1. Co1 Ru2 Zn1 (P-6m2): r2SCAN (remark: the magnetic order is undecided) maximum local magnetic moment 1.76 μ_B, magnetization 0.36 T, magnitude of the spin polarization at the Fermi level 27 %, min(E_non-FM) − E_FM 2 meV per magnetic atom
2. K2BaV2(PO4)4 (C2/m): r2SCAN+U (remark: the magnetic order is undecided) maximum local magnetic moment 0.81 μ_B, magnetization 0.00 T, min(E_non-FM) − E_FM -1 meV per magnetic atom
3. Nb7V8AsO32 (P1): r2SCAN+U (remark: the magnetic order is undecided) maximum local magnetic moment 1.53 μ_B, magnetization 0.09 T, min(E_non-FM) − E_FM -16.1 meV per magnetic atom
4. Sr2CuRuO6 (Cm): r2SCAN (remark: the magnetic order is undecided) maximum local magnetic moment 1.33 μ_B, magnetization 0.00 T
5. Co3 Nb6 Ni1 Si2 (R-3m): r2SCAN maximum local magnetic moment 1.22 μ_B, magnetization 0.26 T, magnitude of the spin polarization at the Fermi level 5 %, min(E_non-FM) − E_FM 6 meV per magnetic atom
6. ZnNiBr4 (Cmcm): r2SCAN+rVV10 maximum local magnetic moment 1.55 μ_B, magnetization 0.00 T, min(E_non-FM) − E_FM -11 meV per magnetic atom
7. T′-phase lanthanum cuprate: r2SCAN+U+rVV10 maximum local magnetic moment 0.56 μ_B, magnetization 0.00 T, min(E_non-FM) − E_FM -153 meV per magnetic atom [experiment: La2CuO4 (Cmce): ordered moment 0.6 μB (for Cu, neutron diffraction)]
8. Gd1 Lu7 Mo11 O48 S1 (P1): r2SCAN (remark: the magnetic order is undecided) maximum local magnetic moment 6.85 μ_B, magnetization 0.06 T, min(E_non-FM) − E_FM 0.0 meV per magnetic atom
9. NiAsS (P213): r2SCAN (remark: the magnetic order is undecided) maximum local magnetic moment 0.51 μ_B, magnetization 0.14 T, magnitude of the spin polarization at the Fermi level 48 %, min(E_non-FM) − E_FM 1 meV per magnetic atom
10. Ca7 Cu8 Ni1 O16 (Amm2): r2SCAN+U maximum local magnetic moment 1.69 μ_B, magnetization 0.00 T, min(E_non-FM) − E_FM -1 meV per magnetic atom
11. Mg13 Ni4 O18 V1 (C2): r2SCAN+U maximum local magnetic moment 2.21 μ_B, magnetization 0.00 T, min(E_non-FM) − E_FM -48 meV per magnetic atom
12. As1 Bi26 Mn1 S2 Se18 Th1 (P1): r2SCAN+rVV10 (remark: the magnetic order is undecided) maximum local magnetic moment 4.42 μ_B, magnetization 0.04 T, magnitude of the spin polarization at the Fermi level 4 %, min(E_non-FM) − E_FM 0.0 meV per magnetic atom
13. cobalt(II,III) oxide (Co3O4) (Fd-3m): HSE06 maximum local magnetic moment 2.48 μ_B, magnetization 0.00 T, min(E_non-FM) − E_FM -9 meV per magnetic atom [experiment: ordered moment 3.25 μB (for Co, 4.2 K, Co2+ site)]
14. Au3 B1 Fe2 (P21/m): r2SCAN (remark: the magnetic order is undecided) maximum local magnetic moment 2.63 μ_B, magnetization 0.74 T, magnitude of the spin polarization at the Fermi level 41 %, min(E_non-FM) − E_FM 0.0 meV per magnetic atom
15. Ti8Ru13Ge7 (P-1): r2SCAN maximum local magnetic moment 1.09 μ_B, magnetization 0.00 T, magnitude of the spin polarization at the Fermi level 0.00 %, min(E_non-FM) − E_FM -7 meV per magnetic atom
16. Bi1 In2 O5 (C2/c): r2SCAN (remark: the magnetic order is undecided) maximum local magnetic moment 0.10 μ_B, magnetization 0.05 T, magnitude of the spin polarization at the Fermi level 29 %, min(E_non-FM) − E_FM 0.0 meV per magnetic atom
17. C4 Hf3 U1 (Pm-3m): r2SCAN maximum local magnetic moment 0.68 μ_B, magnetization 0.12 T, magnitude of the spin polarization at the Fermi level 47 %, min(E_non-FM) − E_FM 15 meV per magnetic atom
18. As1 Fe3 O12 V2 (Cmcm): r2SCAN+U maximum local magnetic moment 4.00 μ_B, min(E_non-FM) − E_FM -25 meV per magnetic atom
19. Hf1 Ir2 O12 Sr4 Ta1 (P-1): r2SCAN maximum local magnetic moment 0.33 μ_B, magnetization 0.05 T, magnitude of the spin polarization at the Fermi level 91 %, min(E_non-FM) − E_FM 11 meV per magnetic atom
20. Al2 As2 Cs1 Ru4 (P4/mmm): r2SCAN (remark: the magnetic order is undecided) maximum local magnetic moment 0.21 μ_B, magnetization 0.06 T, magnitude of the spin polarization at the Fermi level 11 %, min(E_non-FM) − E_FM 0.4 meV per magnetic atom
21. Cs1 Fe1 O2 (P213): PBEsol maximum local magnetic moment 3.05 μ_B, magnetization 0.00 T, min(E_non-FM) − E_FM -805 meV per magnetic atom [experiment: Cs1 Fe1 O2 (Pbca): ordered moment 3.9 μB (for Fe, neutron powder diffraction)]
22. Pt6 Sn1 U1 (P4/mmm): r2SCAN maximum local magnetic moment 1.71 μ_B, magnetization 0.17 T, magnitude of the spin polarization at the Fermi level 78 %, min(E_non-FM) − E_FM 13 meV per magnetic atom
23. Al1 Co2 Ho2 (Immm): r2SCAN (remark: 4f moments left out) maximum local magnetic moment 1.12 μ_B, magnetization 0.00 T, magnitude of the spin polarization at the Fermi level 0.00 %, min(E_non-FM) − E_FM -16 meV per magnetic atom
24. TaS3 (P21/m): r2SCAN+rVV10 maximum local magnetic moment 0.28 μ_B, magnetization 0.00 T, min(E_non-FM) − E_FM -39 meV per magnetic atom
25. Fe5 O9 Zn1 (P21/c): r2SCAN+U maximum local magnetic moment 3.89 μ_B, magnetization 0.00 T, min(E_non-FM) − E_FM -205 meV per magnetic atom
26. Fe4 Mn2 Sc1 Sn6 (Cmmm): r2SCAN maximum local magnetic moment 3.40 μ_B, magnetization 0.00 T, magnitude of the spin polarization at the Fermi level 0.00 %, min(E_non-FM) − E_FM -4 meV per magnetic atom
27. TiCo5 (P4/mmm): r2SCAN maximum local magnetic moment 2.05 μ_B, magnetization 1.14 T, magnitude of the spin polarization at the Fermi level 78 %, min(E_non-FM) − E_FM 81 meV per magnetic atom
28. Sn31MoSe32 (Cm): r2SCAN+rVV10 maximum local magnetic moment 2.49 μ_B, magnetization 0.00 T, min(E_non-FM) − E_FM -2 meV per magnetic atom
29. Cr1 Hg2 V6 (I4/mmm): r2SCAN maximum local magnetic moment 1.89 μ_B, magnetization 0.01 T, magnitude of the spin polarization at the Fermi level 12 %
30. Fe3 Te4 (I-42m): r2SCAN (remark: the magnetic order is undecided) maximum local magnetic moment 3.47 μ_B, magnetization 0.22 T, min(E_non-FM) − E_FM -335 meV per magnetic atom
31. Fe5 Mg1 O9 (P-1): HSE06 maximum local magnetic moment 3.93 μ_B, magnetization 0.00 T, min(E_non-FM) − E_FM -179 meV per magnetic atom
32. Ir1 O4 Rh1 (Cmmm): r2SCAN maximum local magnetic moment 0.18 μ_B, magnetization 0.00 T, magnitude of the spin polarization at the Fermi level 0.00 %, min(E_non-FM) − E_FM -6 meV per magnetic atom